Calculated properties

Within PBEsol, CuMnB8 [C2/m] (under an applied pressure of 1.5 GPa) is found to have a mean atomic volume of 7.7 Å³/atom.

Ni3Co3Mo2 [P4mm] (lattice parameters set to Fe2Co3Ni3 values) was studied in PBE, where its average distance from each atom to its closest neighbor equals 2.484 Å and its average distance from the Mo site to its 12 nearest neighbors equals 2.507 Å.

Within PBE, Ga2PCl [Pmn2_1] (remark: without LO-TO splitting) is found to have a highest phonon wavenumber at q = 0 (without LO–TO splitting) of 319 cm⁻¹.

Within PET-OMat-S (machine-learned potential), Ni3Sn-type AlLa3 [P6_3/mmc] is found to have a mean atomic volume of 31.2 Å³/atom.

Sn5CdMg2O8 [Pm] was studied in MACE-MPA-0+D3(BJ) (machine-learned potential) (remark: without LO-TO splitting), where its highest phonon wavenumber at q = 0 (without LO–TO splitting) equals 570 cm⁻¹.

Within PBE, CdMgSe2 [R3m] (+1% equibiaxial strain in (10-10), other strain components zero) (remark: doubtful) is found to have a mean electronic dielectric constant ε_∞ of 5.957 and a direction-averaged n(0) of 2.441.

rhombohedral BiFeO3 [R3c] was studied in r²SCAN, where its unit-cell edge length a equals 5.574 Å, its c-axis lattice parameter equals 13.84 Å, its calculated density equals 8.370 g cm⁻³, its average distance from each atom to its closest neighbor equals 2.015 Å, its minimum distance from Bi to its nearest neighbors equals 2.287 Å and its maximum first-shell bond length around bismuth equals 2.494 Å. As measured, BiFeO3 (R3c) has a = 5.582, c = 13.869 Å (rhombohedral distorted perovskite, 300 K, hexagonal setting, X-ray powder diffraction refinement) and a density of 8.38 g/cm³ (bulk).

zinc-blende CdTe (+1% biaxial strain parallel to (111)) was studied in bond-order (force field), where its ΔE vs. the undeformed cell equals 1.459 meV/atom and its mean in-plane stress (negative in compression) equals 0.680 GPa.

Within PET-OMat-S (machine-learned potential), FeCo2PdB4 [Pm] is found to have a Voigt–Reuss–Hill shear modulus of 105.8 GPa and a polycrystalline Young's modulus (Hill) of 280.2 GPa.

Within PBEsol, SrAg4PbO4 [C2] is found to have a mean atomic volume of 17.0 Å³/atom.

Within PBE, Ni3Mo2P [P6_3/mmc] is found to have a formation enthalpy of -0.31 eV/atom.

HgCdSeTe [P4/mmm] was studied in LDA (remark: doubtful), where its average v_F equals 7.218 10⁵ m/s.

AgNO3 [R3m] (lattice parameters set to KNO3 values) was studied in HSE06@PBE, where its computed energy band gap equals 3.67 eV.

Within optB88-vdW, V2W2S3Se5 [Pm] (lattice parameters set to W2Mo2S3Se5 values) is found to have a computed energy band gap of 0.00 eV.

Within rSCAN, TiCaO3 [Imma] is found to have an average electron effective mass of 0.78 m_e.

Within PBE, AgCoMo3Nb3 [R3] (+0.75% biaxial strain parallel to (0001)) is found to have a computed energy band gap of 0.00 eV.

PdRb2F6 [Fm-3m] was studied in rev-vdW-DF2, where its mean atomic volume equals 17.6 Å³/atom. Experimentally, it has a volume of 17.48 Å³/atom (diffraction).

Zr2BaSrO6 [P4/mmm] (ε = +1.5% along [100], all other strain components zero) was studied in r²SCAN, where its computed energy band gap equals 3.72 eV.

Within PBE, Al2LuLaO6 [I-42m] (under an applied pressure of 3 GPa) is found to have a mean atomic volume of 10.5 Å³/atom.

Pt5PdGeSi5 [Pm] was studied in MACE-MPA-0 (machine-learned potential), where its bulk modulus B_0 equals 172 GPa.

EuNb2O6 [P4/mmm] (+1% uniaxial strain along [001]) was studied in PBEsol (remark: doubtful), where its electronic DOS in a window of about ±0.2 eV centered on the Fermi energy equals 0.552 states/eV per atom and its spin polarization near the Fermi level equals 80.26 %.

Within PBE, Ni12CaB6 [R-3m] is found to have a highest spin moment of any atom of 0.000 μ_B.

rock-salt HfN [Fm-3m] (+3% biaxial strain in the (001) plane, other dimensions held) was studied in PBE, where its electronic DOS in a window of about ±0.2 eV centered on the Fermi energy equals 0.331 states/eV per atom, its average v_F equals 10.03 10⁵ m/s, its ΔE vs. the undeformed cell equals 40.15 meV/atom and its mean in-plane stress (negative in compression) equals 16.98 GPa.

fcc Ag was studied in PBE, where its average v_F equals 14.19 10⁵ m/s.

orthorhombic PtSi [Pnma] (-1.2% biaxial strain in the (001) plane) was studied in PET-OMat-S (machine-learned potential), where its ΔE vs. the undeformed cell equals 4.041 meV/atom and its mean in-plane stress (negative in compression) equals -3.608 GPa.

GeSi3O8 [Pmmm] (at 15 GPa) was studied in LDA, where its mean atomic volume equals 7.7 Å³/atom.

Within GW (G₀W₀@LDA), TiSrO3 [P4mm] (under an applied pressure of 5 GPa) is found to have a computed minimum direct energy gap of 3.821 eV. When TiSrO3 (perovskite, Pm-3m) at ambient pressure is measured, the smallest direct gap is 3.75 eV (ellipsometry).

Within PBEsol, Al3GaN4 [P3m1] (uniaxial strain ε = +0.8% along [0001]) is found to have a ΔE vs. the undeformed cell of 0.688 meV/atom and a uniaxial stress σ (positive in tension) of 2.672 GPa.

Nd2AlGaO6 [R-3] (+1.5% biaxial strain in the (0001) plane) was studied in PBEsol, where its total magnetic moment per atom equals 0.60 μB/atom.

Within PET-OMat-S (machine-learned potential), Pt4GeSi3 [Pm] (uniaxial strain ε = -1.2% along [100]) is found to have a mean atomic volume of 15.7 Å³/atom.

stannite-type SnZnCu2S4 (+1.6% equibiaxial strain in (001), other strain components zero) was studied in CHGNet 0.3.0 (machine-learned potential), where its ΔE vs. the undeformed cell equals 3.932 meV/atom and its mean in-plane stress (negative in compression) equals 1.876 GPa.

Al2AsBi [P3m1] was studied in PET-OMat-S (machine-learned potential) (remark: without LO-TO splitting), where its highest phonon wavenumber at q = 0 (without LO–TO splitting) equals 329 cm⁻¹.